Computed values

Cl1 Cs2 F5 Fe1 Na1 (I4mm)
functional: hybrid DFT (HSE06)
theoretical band gap: 4.1 eV

Al1 Rh4 Ti5 (P4/mmm)
functional: hybrid DFT (HSE06)
theoretical band gap: 0.0 eV

anticotunnite dilithium oxide, -3% biaxial strain in the (100) plane
functional: MN15
theoretical band gap: 10.0 eV
experimental value: unstrained Li2O (Fm-3m): band gap = 8.0 eV

BSc3N4 (Imm2)
functional: hybrid DFT (HSE06)
theoretical band gap: 2.8 eV